Calculated properties

[HSE06 hybrid DFT] ScTlS2 in P63/mmc, +5.4% shear strain between [0001] and [1-100]: calculated band gap = 1.38 eV; vs experimental value: unstrained ScTlS2 (P63/mmc): band gap 1.51 eV (optical)
[PET-OMAD-S (machine-learned potential)] Mg1 N2 Sn1 in P3m1, No. 156 (remark: without LO-TO splitting): top optical phonon = 658 cm-1
[GGA-PBEsol] TiWCu2 in P4/mmm: density of states within about 0.2 eV of the Fermi level = 1.027 states/eV per atom, mean Fermi velocity = 3.351 10⁵ m/s
[HSE06 hybrid DFT] Fe1 O4 Sb1 in Cmmm, No. 65, -1.2% uniaxial strain along [010]: largest spin moment on one atom = 4.077 μB